Ge5STe4 (space group R-3m) by mBJ => calculated smallest direct gap 0.233 eV
BaTiSn2O6 (space group P4mm) by r2SCANh => calculated smallest direct gap 3.085 eV
Zn4SeSTe2 (space group Aem2) by DD-RSH-CAM => calculated smallest direct gap 2.587 eV
PbRuO3 (space group P2_1/m), at a pressure of 2 GPa by vdW-DF2 => calculated smallest direct gap 0.569 eV
Cu2ZnCdGa2S6 (space group P1), +2.4% (001) biaxial strain, out-of-plane dimension fixed by DD-RSH-CAM => calculated smallest direct gap 2.075 eV
Y2TaNbO8 (space group P2), with the lattice vectors of In2TaNbO8 by DD-RSH-CAM => calculated smallest direct gap 6.541 eV, median energy of optical excitations 11.50 eV
GeSiO4 (space group P-42_1m), (100) biaxial strain, ε = +1.6% by HSE06@PBE => calculated smallest direct gap 4.652 eV
PbZnSSe (space group R3m), with the lattice vectors of HgZnSSe by DFT-HSE06 => calculated smallest direct gap 1.609 eV
Ba2LaSbO6 (space group R-3), -1.5% biaxial strain in the (0001) plane by DFT-PBEsol => calculated smallest direct gap 4.203 eV
spinel ZnGa2O4 (space group Fd-3m), uniaxially strained by +0.8% along [001] by DFT-HSE06 => calculated smallest direct gap 4.524 eV, strain energy 0.276 meV/atom, uniaxial stress (tension positive) 1.224 GPa
LiAl2IO6 (space group R3), on the lattice of LiNi2IO6 by DFT-HSE06 => calculated smallest direct gap 4.728 eV
N (space group R-3c), at a pressure of 1 GPa by optPBE-vdW => calculated smallest direct gap 6.783 eV; vs measured: N2 (Pa-3): optical gap = 8.5 eV (film, 6 K, VUV absorption)